Q: What does r2SCAN give for NbMoSi4 in P6422, no. 181?
A: The average volume per atom is 13.9 Å3/atom.

Q: What does r2SCAN give for NbCu4Al8 in I4/mmm?
A: The average volume per atom is 14.1 Å3/atom.

Task: estimate the r2SCAN+rVV10 result for delafossite AgAlO2 in R-3m, no. 166.
Answer: average volume per atom 10.9 Å3/atom
In the lab, AgAlO2 (P63/mmc) shows a volume of 11.09 Å³/atom (diffraction).

Task: estimate the PBE result for BaZrCu4 in P6/mmm, no. 191.
Answer: average volume per atom 20.4 Å3/atom

Task: estimate the r2SCAN+rVV10 result for ScIrBi in I4mm.
Answer: average volume per atom 22.0 Å3/atom

Task: estimate the r2SCAN result for Pb2UO5 in P2/m, no. 10.
Answer: average volume per atom 16.3 Å3/atom

Task: estimate the r2SCAN result for Be3As2O6 in I-43m.
Answer: average volume per atom 10.9 Å3/atom

Task: estimate the r2SCAN result for PbSbF5 in Pbcm.
Answer: average volume per atom 16.2 Å3/atom

Q: What does r2SCAN+rVV10 give for CuAlHfSe4 in I-4?
A: The average volume per atom is 24.6 Å3/atom.

Task: estimate the r2SCAN+rVV10 result for ScAlCS in P63mc, no. 186.
Answer: average volume per atom 14.8 Å3/atom

Q: What does r2SCAN give for La2ZnTiO6 in R-3, no. 148?
A: The average volume per atom is 12.3 Å3/atom.
When La2ZnTiO6 (P21/c) is measured, the volume is 12.33 Å³/atom (diffraction).

Task: estimate the r2SCAN result for Ba2PtAg in Fm-3m.
Answer: average volume per atom 30.1 Å3/atom